barium magnesium carbonate (#148)
functional: DFT-r2SCAN
theoretical least direct gap: 4.98 eV

Fe2Mo3O8 (#160)
functional: r2SCAN+U
theoretical least direct gap: 1.42 eV
lab value: Fe2Mo3O8 (P63mc): band gap = 1.08 eV (300 K, ellipsometry)